DFT-LDA gives CuAu-I ordered As2GaIn (P-4m2, #115) a volume of 25 Å3/atom.
DFT (PBEsol) gives a 2D sheet of molybdenum telluride (MoTe2) (under an in-plane biaxial strain of -1%) an E_vac − E_VBM of 4.9 eV.
PET-MAD-S 1.6+D3(BJ) (machine-learned potential) gives zirconium platinum silicide (ZrPtSi) (F-43m, #216) (biaxially strained by -1% in the (001) plane) an E(ε) − E(0) of 2.680 meV atom⁻¹ and an average in-plane normal stress (+ tensile, − compressive) of -2.368 GPa.
DFT (PBE) predicts that high-temperature clinoenstatite (MgO3Si) (C2/c, #15) (biaxially strained by +0.75% in the (001) plane) has an E(ε) − E(0) of 0.667 meV atom⁻¹ and an average in-plane normal stress (+ tensile, − compressive) of 1.319 GPa.
PET-OMAD-S (machine-learned potential) predicts that tantalum oxide (Ta2O5) (Cmmm, #65) (+2% strain along the [010] axis, no transverse cell relaxation) has a lowest optical phonon frequency at Γ (imaginary shown as negative) of 42.60 cm⁻¹.
DFT (PBEsol) gives fcc Ca (Fm-3m, #225) (P = 4 GPa) a density of states within about 0.2 eV of the Fermi energy of 1.077 states/eV per atom, a ⟨vF⟩ of 2.912 10⁵ m/s, an isotropically averaged Drude plasma energy of 2.254 eV and an orientation-averaged ρλ product of 23.95 10⁻¹⁶ Ω m².
Experimentally, unstrained ScCuS2 (P3m1) has a band gap of 2.05 eV (powder, diffuse reflection spectroscopy). DFT (PBE) gives scandium copper sulfide (ScCuS2) (P3m1, #156) (-2.4% [0001] uniaxial strain) a computed bandgap energy of 0.9 eV.
DFT (PBEsol) gives scandium gallium oxide (ScGaO3) (I4/mcm, #140) a formation enthalpy of -2.5 eV atom⁻¹.
PET-MAD-S 1.6 (machine-learned potential) predicts that La2P2TeZn (P-6m2, #187) (biaxially strained by +0.75% in the (0001) plane) has a volume of 34 Å3/atom.
PW91 predicts that a 2D sheet of gallium telluride (GaTe) (+1.5% in-plane uniaxial strain perpendicular to the shortest lattice vector) has a computed bandgap energy of 1.3 eV.
DFT (PBEsol) predicts that calcite-type BO3V (biaxially strained by -1% in the (0001) plane) has a density of states within about 0.2 eV of the Fermi energy of 0.390 states/eV per atom, a spin polarization ratio near the Fermi energy of 100 %, a largest single-site spin moment (m_max) of 1.888 Bohr magnetons, an E(ε) − E(0) of 2.274 meV atom⁻¹ and an average in-plane normal stress (+ tensile, − compressive) of -4.249 GPa.
MACE-MPA-0+D3(BJ) (machine-learned potential) predicts that huntite-type B4O12Sc3Y has a lowest optical phonon frequency at Γ (imaginary shown as negative) of 42.56 cm⁻¹.
DFT (PBE) gives tin silicide (SnSi3) (C2, #5) a density of states within about 0.2 eV of the Fermi energy of 0.192 states/eV per atom.
CHGNet 0.3.0 (machine-learned potential) gives magnesium chromium tungsten oxide (Mg2CrWO8) (Amm2, #38) (remark: without LO-TO splitting) a highest phonon wavenumber at q = 0 (without LO–TO splitting) of 880 cm⁻¹.
DFT (PBE) predicts that a 2D sheet of tantalum vanadium niobium sulfide (TaVNb2S8) (under an in-plane biaxial strain of +2.4%) has a net magnetic moment μ of 0.2 μ_B/atom.
PET-OMat-S (machine-learned potential) gives AsMn3Ni3P2 (P-62m, #189) (remark: not the ground state) a lowest optical phonon frequency at Γ (imaginary shown as negative) of 108.0 cm⁻¹.